DFT results

rock-salt BaO | DFT (PBEsol) | shear modulus (VRH average): 37.63 GPa | E_Hill: 97.24 GPa | elastic modulus C11: 136.0 GPa | elastic modulus C12: 49.02 GPa | elastic modulus C44: 34.16 GPa; vs expt.: shear modulus 36.7 GPa (rock salt, 280 K, adiabatic, Hill average of single-crystal constants, ultrasonic pulse), C11 126.1 GPa (experimental value quoted from Madelung's handbook), C12 50 GPa (experimental value quoted from Madelung's handbook), C44 34.4 GPa (cubic, single crystal, 298 K)
LiF (Fm-3m), -2% biaxial strain in the (111) plane | PBEsol0 | calculated Eg: 12.4 eV; vs expt.: unstrained LiF (Fm-3m): band gap 13.7 eV (single crystal, direct)
half-Heusler TiPtSn (F4̄3m) | LAK | calculated min. direct gap: 1.672 eV
ordered ZnS₀.₅Te₀.₅ (P4̄m2) | hybrid DFT (HSE06) | calculated min. direct gap: 1.925 eV
GaAlP2 (P-4m2) | optB88-vdW | volume per atom: 21 Å³ per atom
tungsten cobalt boride W₂CoB₂ (Immm) | DFT (PBE) (remark: doubtful: it includes the strain energy of another functional's geometry) | formation enthalpy: -0.4 eV/atom
sudburyite (PdSb) (P6₃/mmc) | DFT (PBEsol) | N(E) within ~0.2 eV of EF: 0.454 states/eV per atom | avg. Fermi velocity vF: 8.140 10⁵ m/s | shear modulus (VRH average): 34.86 GPa | E_Hill: 95.51 GPa | elastic modulus C11: 159.2 GPa | elastic modulus C12: 114.6 GPa
RuCoGa₂ intermetallic (P4/mmm) | DFT (PBE) | formation enthalpy: -0.3 eV/atom
PbSb2O6-type SrSb2O6 (P-31m) | PBE0@PBE | calculated min. direct gap: 5.673 eV
BeCdSSe (P3m1), (0001) biaxial strain, ε = -2.4% | PET-OMat-S (machine-learned potential) | volume per atom: 21 Å³ per atom
B2 SbIn | DFT (PBEsol) | bulk modulus B0: 55 GPa; vs expt.: SbIn (zincblende, F-43m): bulk modulus 47 GPa
B1 LiH | DFT (PBEsol) | Poisson's ratio from the Hill-averaged bulk and shear moduli: 0.068 | longitudinal sound speed in the polycrystalline material: 10.82 km/s | polycrystalline shear wave velocity: 7.366 km/s | elastic-constant Debye temperature TD: 1203 K; vs expt.: Poisson's ratio 0.086 (polycrystal, 298 K, 6Li isotope, ultrasound), longitudinal speed of sound 10.15 km/s (polycrystal, 298 K, 7Li isotope, Voigt average of single-crystal constants, ultrasound), transverse speed of sound 6.83 km/s (polycrystal, 298 K, 7Li isotope, Voigt average of single-crystal constants, ultrasound), Debye temperature 1083 K (300 K, from elastic constants, from ultrasonic elastic constants)